DFT results

Al$_{6}$GaNAs$_{6}$ (Cm, No. 8) was studied in PET-MAD-S 1.6 (machine-learned potential), where its heat of formation equals -0.6 eV/atom.

AlHgSc$_{6}$C$_{2}$ (P4/mmm, No. 123) was studied in LDA (VWN), where its D(E) averaged from about 0.2 eV below to about 0.2 eV above E$_{F}$ equals 0.768 states/eV per atom.

SnGeO$_{4}$ (P2/c, No. 13) (-3.6% (100) biaxial strain) was studied in r2SCAN, where its lowest q = 0 optical phonon frequency ν$_{opt}$ (minus sign if imaginary) equals 159.5 cm⁻¹, its one-third of the trace of the high-frequency dielectric tensor equals 4.087 and its static refractive index n(0) averaged over directions equals 2.022.

WNbSe$_{4}$ (P$\bar{6}$m2, No. 187) was studied in rVV10, where its a-axis length equals 3.427 Å, its c-axis lattice parameter equals 13.05 Å, its calculated density equals 7.411 g/cc and its average nearest-neighbor distance ⟨d$_{NN}$⟩ equals 2.605 Å.

An atomically thin sheet of gallium monotelluride (-2.4% in-plane biaxial strain) was studied in LDA (remark: without LO-TO splitting), where its highest optical phonon frequency at Γ equals 303 cm⁻¹.

Experimentally, MnSnO3 (R-3) has a = 5.359, c = 14.505 Å (diffraction). ilmenite-type manganese metastannate (R$\bar{3}$, No. 148) was studied in PBE, where its calculated density equals 5.927 g/cc, its average nearest-neighbor distance ⟨d$_{NN}$⟩ equals 2.086 Å, its a-axis length equals 5.419 Å, its c-axis lattice parameter equals 14.65 Å and its mean distance between the tin site and the 6 closest atoms equals 2.117 Å.

W$_{2}$Nb$_{2}$As$_{3}$P$_{5}$ (Cm, No. 8) (-1% strain applied along the [010] axis) was studied in PET-OMat-S (machine-learned potential), where its mean atomic volume equals 16 Å³ per atom.

An atomically thin sheet of GeBi$_{2}$Te$_{4}$ (+6% in-plane biaxial strain) was studied in PBE (remark: doubtful), where its vacuum work function equals 5.5 eV.